Calculated properties

Q: What does rev-vdW-DF2 give for skutterudite Co2Ge3Te3 [R-3]?
A: The ρ is 7.14 g/cm3 and the decomposition energy (negative if stable) is -17 meV atom⁻¹.

Task: estimate the r2SCAN+rVV10 result for Sn3Ta2NbS6 [P63].
Answer: E_f -0.96 eV atom⁻¹

Q: What does r2SCAN meta-GGA give for F12K8MgO3TaTl3 [I4mm]?
A: The theoretical bandgap energy is 2.93 eV.

Task: estimate the HSE06 hybrid DFT result for ordered MoSe0.5S1.5 [P6_3/mmc].
Answer: theoretical direct band gap 1.92 eV and theoretical band gap with SOC 1.37 eV
Measurements on MoSe0.5S1.5 (alloy, P63/mmc) find an optical gap of 1.79 eV (1 layer, photoluminescence).

Q: What does HSE06 hybrid DFT give for O48Sn16TeTi7 [Cmmm]?
A: The magnetic moment is 0.00 μB per atom.

Task: estimate the r2SCAN meta-GGA result for Au11Bi6ReSb12Te6 [P-3].
Answer: ρ 10.18 g/cm3, decomposition energy (negative if stable) 97 meV atom⁻¹, cohesion energy 2.87 eV atom⁻¹ and DOS at E_F 0.37 per eV per atom

Q: What does r2SCAN+rVV10 give for Ag2CsS3SeV [Ama2] (elements: metals)?
A: The minimum anti-site pair energy is 1.35 eV.

Task: estimate the r2SCAN meta-GGA result for boron nitride (BN) [P6_3/mmc].
Answer: E_f -1.38 eV atom⁻¹
When it is measured, the formation enthalpy is -59.97 kcal/mol (hexagonal, 298 K, fluorine combustion calorimetry).

Q: What does r2SCAN+U+rVV10 give for Mn3O8Pb2 [R-3m] (orbitals: Mn O Pb)?
A: The exfoliation energy (E_exf) is 22.7 meV Å⁻², the Mn s-projected share of the highest occupied states of the isolated monolayer is 0.00 %, the Mn d-orbital contribution to the VBM of an isolated layer is 10 %, the O s-projected share of the highest occupied states of the isolated monolayer is 0.00 %, the O p-projected share of the highest occupied states of the isolated monolayer is 89 % and the Pb s-projected share of the highest occupied states of the isolated monolayer is 0.00 %.

Task: estimate the r2SCAN meta-GGA result for RbMg6(BF4)F12 [P-1].
Answer: shear elastic modulus 32 GPa and modulus of elasticity in tension 80 GPa

Q: What does r2SCAN+rVV10 give for C9FSi9 [P-3m1]?
A: The ρ is 3.17 g/cm3, the decomposition energy (negative if stable) is 33 meV atom⁻¹ and the cohesion energy is 6.47 eV atom⁻¹.

Task: estimate the HSE06 hybrid DFT result for BiO4Y [I4_1/a].
Answer: theoretical bandgap energy 2.45 eV

Q: What does r2SCAN meta-GGA give for Ca3Hf4O12Sr [R3]?
A: The V/N is 13.2 Å3/atom.

Task: estimate the the study of adsorption in HSE06+D4 (starting from r2SCAN+rVV10's structures) result for CoSiTe(1 0 0) surface [P2_1/c] (slab: large).
Answer: HSE06-D4 adsorption energy of CO -2.05 eV

Task: estimate the r2SCAN meta-GGA result for NbMo3B5 [I41/amd].
Answer: ρ 8.08 g/cm3, decomposition energy (negative if stable) 15 meV atom⁻¹, cohesion energy 6.62 eV atom⁻¹ and DOS at E_F 0.35 per eV per atom

Task: estimate the r2SCAN meta-GGA result for the (20-1) surface of TaBr3Cl [C2/m].
Answer: VBM depth below vacuum 6.32 eV

Q: What does r2SCAN meta-GGA give for CaSb2O6 [P63/mcm]?
A: The E_f is -2.05 eV atom⁻¹.

Q: What does r2SCAN meta-GGA give for LiGdMg6Ga8Al8O32 [P1]?
A: The ρ is 4.82 g/cm3, the decomposition energy (negative if stable) is 42 meV atom⁻¹ and the cohesion energy is 5.64 eV atom⁻¹.

Q: What does r2SCAN meta-GGA give for AgLa2O2P [P3m1]?
A: The shear elastic modulus is 19 GPa and the modulus of elasticity in tension is 54 GPa.

Q: What does r2SCAN meta-GGA give for Gd2Mo3O12 [P-421m]?
A: The B_0 is 62 GPa.

Q: What does r2SCAN meta-GGA give for N8Ti7 [Cmmm]?
A: The E_f is -1.83 eV atom⁻¹.

Task: estimate the r2SCAN meta-GGA result for Be3Co2 [R-3m] (remark: the magnetic order is undecided).
Answer: maximum on-site magnetic moment 1.21 μB, volume magnetization μ_0M 0.00 T, magnitude of the spin polarization at the Fermi level 0.00 % and ferromagnetic stabilization energy relative to the lowest competing magnetic order -1 meV per magnetic atom

Task: estimate the r2SCAN meta-GGA result for AgPd3S4 [Cmmm].
Answer: theoretical bandgap energy 0.00 eV

Task: estimate the HSE06 hybrid DFT result for H3LiNi2 [I4/mmm].
Answer: theoretical bandgap energy 0.00 eV

Task: estimate the r2SCAN+rVV10 result for BaN5ReW3(0 0 1) surface [P4mm].
Answer: surface energy per unit area 1.38 J/m²

Q: What does an optimally tuned hybrid with spin-orbit coupling give for AgCl2Na [R-3m]?
A: The theoretical bandgap energy is 5.76 eV.

Task: estimate the the study of doping limits (r2SCAN, against HSE06's band edges) result for La2O5SeY2 [P-3m1].
Answer: lowest Fermi level attainable by p-type doping, referenced to the VBM -0.12 eV and n-type Fermi-level limit below E_C -0.27 eV

Task: estimate the derived from HSE06, and from the study of doping limits (r2SCAN, against HSE06's band edges) result for Ga2SeO6 [P42/mnm].
Answer: separation of the n-type and p-type Fermi-level pinning energies 2.07 eV

Task: estimate the r2SCAN+U+rVV10 result for CrOF [Pmmn].
Answer: E_f -2.64 eV atom⁻¹

Task: estimate the r2SCAN meta-GGA result for Ge2MoN4 [P-6m2] (elements: metals).
Answer: minimum anti-site pair energy 7.01 eV

Task: estimate the r2SCAN meta-GGA result for SrCu2Si2 [I4/mmm].
Answer: shear elastic modulus 62 GPa and modulus of elasticity in tension 152 GPa

Q: What does DFT-LDA give for O2RbTi(0001) surface [R-3m]?
A: The work function φ is 2.65 eV.